Within PBEsol, Si5GeSb8 in Pm (+1% uniaxial strain along [100]) is found to have a distance from Sb to its farthest first-shell neighbor of 2.730 Å and an average lateral strain of -0.264 %.
half-Heusler LiZnP (uniaxial strain ε = +1% along [001]) was studied in PBEsol (remark: doubtful), where its average lateral strain equals -0.249 %.
MnTe in P63/mmc (+2.4% biaxial strain in the (0001) plane) was studied in r²SCAN, where its D(E) averaged from about 0.2 eV below to about 0.2 eV above E_F equals 0.812 states/eV per atom, its ⟨v_F⟩ equals 3.580 10⁵ m/s, its spin polarization near the Fermi level equals -39.38 % and its largest on-site spin moment equals 3.252 μB. In the lab, unstrained MnTe (NiAs type, P63/mmc) shows an ordered moment of 5 μB (for Mn).
cubic perovskite LaFeO3 was studied in PBE, where its volume equals 11.6 Å3/atom. Experimentally, LaFeO3 (Pnma) has a volume of 12.11 Å³/atom (diffraction).